* LiNbNCl in P-6m2: MACE-MPA-0 (machine-learned potential) ΔE_f -0.8 eV/atom
* InGa₃N₄ in P4̄m2, biaxially strained by +2.4% in the (001) plane, cell otherwise fixed: PBEsol calculated E_gap 0.7 eV [lab value: InGa3N4 (alloy, P63mc): band gap 2.55 eV (film, 105 nm, 295 K, optical transmission)]
* HfZrNb₂O₈ in Pm: MACE-MPA-0 (machine-learned potential) (remark: without LO-TO splitting) highest phonon wavenumber at q = 0 (without LO–TO splitting) 573 1/cm
* RbAlO₂ in Fd3̄m, biaxially strained by -1.5% in the (110) plane: HSE06@PBE calculated E_gap 5.0 eV
* CoNi₃Si₈ in C2/m: PET-OMat-S (machine-learned potential) cell volume per atom 13 A^3/atom
* MgTe in Fm-3m: PBE mean electronic dielectric constant ε_∞ 8.864, long-wavelength index of refraction (isotropic average) 2.977, extraordinary minus ordinary refractive index 0.000
* rock-salt TiN in Fm-3m, +1.5% uniaxial strain along [111], other dimensions held: PET-MAD-S 1.6 (machine-learned potential) (remark: without LO-TO splitting) highest phonon wavenumber at q = 0 (without LO–TO splitting) 517 1/cm
* NaAgCuF₄ in Pc, applied [010]–[001] shear of +6.75%: LDA mean nearest-neighbour (NN) spacing 1.992 Å, shortest center-to-vertex distance in the F coordination polyhedron 1.877 Å, longest F–neighbour distance in the first coordination sphere 1.912 Å
* Co₃Fe in Pm3̄m: PBE cell volume per atom 11 A^3/atom
* YMnNbO6 in P312: PBE+U magnetic moment 0.3 Bohr magnetons per atom
* α-CsSO2F in Pnma: PBEsol cell volume per atom 22 A^3/atom
* skutterudite IrSb₃: vdW-DF-cx (remark: doubtful: the gap is so narrow that the bands may be crossed or inverted) calculated smallest direct gap 0.144 eV
* Bi₂O₂Se in I4/mmm: r2SCAN+D4 cell volume per atom 18 A^3/atom [lab value: volume 18.49 Å³/atom (diffraction)]
* Ta₂CuNiAl₈ in P4/mmm: SevenNet-l3i5 (machine-learned potential) (remark: without LO-TO splitting) highest phonon wavenumber at q = 0 (without LO–TO splitting) 433 1/cm
* Sr3CuFe2O6 in P4/mmm, -0.8% biaxial strain in the (001) plane: PBEsol calculated E_gap 0.0 eV
* Pd2GeIn in C222, at 7.5 GPa: PBEsol cell volume per atom 16 A^3/atom